DFT results

Crystal & Symmetry & Method & CBM effective mass [m0] & experiment \\
\hline
CdZnGe2O6 & No. 61 & r²SCAN & 0.30 & - \\
chalcopyrite CdGeAs2 & - & r2SCAN+D4 & 0.03 & electron mass 0.02 m_e \\
MgSnSb2Br4 & No. 156 & r²SCAN & 0.72 & - \\
Cs2Pt & P-3m1 & r²SCAN & 0.67 & - \\
NbOBr2 & No. 5 & r2SCAN+rVV10 & 1.01 & - \\
Ge2SbSeBr2 & No. 164 & r²SCAN & 0.28 & - \\
SiAs & P63/mmc & r2SCAN+rVV10 & 0.33 & - \\
Cs2Au2P2S6 & No. 12 & r2SCAN+rVV10 & 0.39 & - \\
Ca2CdP2 & No. 36 & r²SCAN & 0.46 & - \\
SnGeO3 & R-3 & r2SCAN+rVV10 & 0.96 & - \\
SrYCuSe3 & No. 63 & r²SCAN & 0.63 & - \\
CsSnIBr2 & No. 127 & r2SCAN+rVV10 & 0.13 & - \\